Simulation summary

PbCdTe2 [P3m1] by GGA-PBEsol (remark: without LO-TO splitting) => highest zone-center phonon frequency 143 cm⁻¹
MgPbO3 [R3c] by GGA-PBE (remark: without LO-TO splitting) => highest zone-center phonon frequency 537 cm⁻¹
ordered In0.25Ga0.75Te0.5Se0.5 [P3m1] by PET-OMat-S+D3(BJ) (machine-learned potential) (remark: without LO-TO splitting) => highest zone-center phonon frequency 280 cm⁻¹
Mg5ZnO6 [P2/m], -3.6% uniaxial strain along [001] by GGA-PBE (remark: without LO-TO splitting) => highest zone-center phonon frequency 626 cm⁻¹
half-Heusler LuNiBi [F-43m], biaxial ε_∥ = -1.5%, (001) plane by GGA-PBE (remark: without LO-TO splitting) => highest zone-center phonon frequency 178 cm⁻¹
copper(I) bromide, atomically thin sheet, at the lattice parameters of CuI by GGA-PBEsol (remark: without LO-TO splitting) => highest zone-center phonon frequency 183 cm⁻¹
HfBrCl [P4/nmm] by PET-OMat-S (machine-learned potential) (remark: without LO-TO splitting) => highest zone-center phonon frequency 242 cm⁻¹
hexagonal-diamond Ge [P63/mmc], +1.5% biaxial strain in the (0001) plane, other dimensions held by r²SCAN (remark: doubtful; without LO-TO splitting) => highest zone-center phonon frequency 293 cm⁻¹ [experimental value: unstrained Ge (4-layer polytype, P63/mmc): highest zone-centre phonon = 299 cm⁻¹ (powder, Raman)]
GeZr2O6 [Immm] by GGA-PBE (remark: without LO-TO splitting) => highest zone-center phonon frequency 640 cm⁻¹
Cd2SeTe [P3m1], at 2 GPa by GGA-PBEsol (remark: without LO-TO splitting) => highest zone-center phonon frequency 197 cm⁻¹
TiSe2O6 [P21/c] by SevenNet-0 (machine-learned potential) (remark: without LO-TO splitting) => highest zone-center phonon frequency 850 cm⁻¹
ordered Sn0.5Si1.5GeC [P3m1] by GFN1-xTB (tight binding) (remark: without LO-TO splitting) => highest zone-center phonon frequency 778 cm⁻¹